{"formula": "NaInAs", "sg": "C2/m", "xc": "PBEsol", "density of states within about 0.2 eV of the Fermi level [states/eV per atom]": 0.101}
{"formula": "Ta5Au3", "sg": "#123", "xc": "PBEsol", "energy of formation [eV per atom]": -0.10}
{"formula": "1T-HfSe2", "sg": "P-3m1", "case": "+3% uniaxial strain along [0001], other dimensions held", "xc": "optB88-vdW", "mean electron mass [electron masses]": 0.47}
{"formula": "rock-salt YN", "sg": "Fm-3m", "xc": "PBEsol", "volume [Å³ per atom]": 14.3, "observed": "volume 14.65 Å³/atom (diffraction)"}
{"formula": "Mo2Pd3Au3", "sg": "#59", "xc": "r2SCAN", "remark": "doubtful", "calculated band gap [eV]": 0.00}
{"formula": "AgSb2Br12", "sg": "#2", "case": "+1.2% isotropic strain within the (001) plane", "xc": "HSE06+D3(BJ)", "calculated band gap [eV]": 0.00}
{"formula": "Co3Zn2B2", "sg": "#65", "case": "ferromagnetic (001) planes stacked antiferromagnetically", "xc": "PBEsol", "remark": "doubtful: the average over energy may be far from the value at the Fermi level itself, and can even change the other way", "density of states within about 0.4 eV of the Fermi level [states/eV per atom]": 0.732}
{"formula": "Ga4Al3InAs6P2", "sg": "Cm", "xc": "HSE06", "calculated band gap [eV]": 1.79}
{"formula": "CdIrNiGa", "sg": "#216", "xc": "HSE06", "density of states within about 0.2 eV of the Fermi level [states/eV per atom]": 0.350, "mean Fermi velocity [10⁵ m/s]": 8.623}
{"formula": "Pd5Ag2Te", "sg": "I4mm", "case": "+2.4% uniaxial strain along [001]", "xc": "HSE06", "volume [Å³ per atom]": 16.6}
{"formula": "CFN", "sg": "#59", "xc": "PET-MAD-S 1.6+D3(BJ) (machine-learned potential)", "remark": "doubtful: it relaxed to a cell whose proportions differ from the given one's by over 8%", "energy of formation [eV per atom]": -0.15}
{"formula": "GaAlBAs2P", "sg": "P1", "case": "P1 order with 50% unlike pairs", "xc": "TM", "remark": "doubtful: it includes the strain energy of another functional's geometry", "energy relative to the C2 order [meV/atom]": -0.604}